First-principles data

## ZrTiPd2Si4 (Pm), +1.5% isotropic strain within the (001) plane
r2SCAN+rVV10 results
density of states within about 0.2 eV of the Fermi level: 0.372 states/eV per atom

## CaGeBr6 (Fm-3m)
r²SCAN results
remark: doubtful: the gap is so narrow that the bands may be inverted
mean electron mass: 0.28 electron masses

## HfPtTe4 (P2/m), on the lattice of TiPtTe4
SCAN results
density of states within about 0.2 eV of the Fermi level: 0.351 states/eV per atom

## Sn6H16O4P2 (P-1)
TM results
computed smallest direct gap: 2.848 eV

## Hf4Ru8SnGe3 (Pm-3m)
HSE06 results
computed band gap: 0.51 eV

## Be2BO3H (R-3c), biaxially strained by +3% in the (0001) plane, cell otherwise fixed
r²SCAN results
computed band gap: 6.50 eV

## Pd5Ag2Cu2Sn3 (Imm2), -1.2% [001] uniaxial strain
GGA-PBEsol results
density of states within about 0.4 eV of the Fermi level: 0.390 states/eV per atom
energy relative to the unstrained cell: 0.295 meV/atom
uniaxial stress, positive in tension: -0.478 GPa

## gamma-SeO2 (Pmc21), -3% isotropic strain within the (001) plane
HSEsol results
computed band gap: 5.13 eV

## V4C2GaSn (P-6m2)
HSE06 results
elastic constant C33: 310.6 GPa
elastic constant C44: 139.6 GPa
Poisson's ratio (Hill average): 0.250
longitudinal speed of sound in a polycrystal: 6.997 km/s
transverse speed of sound in a polycrystal: 4.042 km/s
elastic Debye temperature: 578.4 K

## BaSrNH (Cm), -1% isotropic strain within the (010) plane
r²SCAN results
energy relative to the unstrained cell: 1.213 meV/atom
mean in-plane stress, positive in tension: -0.760 GPa

## CuPN2 (I-42d)
MS0 results
median energy of the optical transitions: 8.278 eV

## LiNbO3-type ZnSnO3
HSE06 results
mean electron mass: 0.23 electron masses

## Zr5MnSb3 (P63/mcm), spin polarisation off
r²SCAN results
volume: 20.8 Å³ per atom

## Cu2ZnSiS4 (Pc), -0.5% [100] uniaxial strain
PET-OMat-S (machine-learned potential) results
volume: 18.3 Å³ per atom
expt.: unstrained Cu2ZnSiS4 (Pmn21): volume = 18.26 Å³/atom (296 K, diffraction)

## CuAuAl2Se4 (I-4), at 4 GPa
r²SCAN results
volume: 21.7 Å³ per atom

## NaBrF6 (R-3m)
TASK results
hole mass (harmonic mean over directions): 1.821 m_e

## Ni7Co (R-3m)
HISS results
remark: doubtful: the cell isn't fully relaxed
net moment: 1.19 μB per atom

## Fe7Ge (Fm-3m)
SevenNet-l3i5 (machine-learned potential) results
remark: without LO-TO splitting
top optical phonon: 275 cm⁻¹

## TiSiC2 (P63mc)
mBJ results
mean electron mass: 0.85 electron masses

## Sc4Sb2AsP (P-3m1)
SevenNet-0 (machine-learned potential) results
shear modulus (Hill average): 23.00 GPa
Young's modulus (Hill average): 62.65 GPa
elastic constant C11: 96.54 GPa
elastic constant C12: 60.69 GPa
elastic constant C13: 64.97 GPa
elastic constant C33: 108.6 GPa

## Re3Se2Te4 (P3m1)
PET-OMat-S (machine-learned potential) results
remark: doubtful: it includes the strain energy of another functional's geometry
energy of formation: 0.11 eV per atom

## Pt3HfTeSe7 (P3m1), at p = 1 GPa
MN15-L results
density of states within about 0.4 eV of the Fermi level: 0.240 states/eV per atom

## GeSnTe2 (P4/mmm), +4.5% shear strain between [001] and [110]
r²SCAN results
energy relative to the unstrained cell: 4.351 meV/atom
shear stress: 1.044 GPa

## Pd2CuSn (P4/mmm)
GGA-PBEsol results
volume: 15.1 Å³ per atom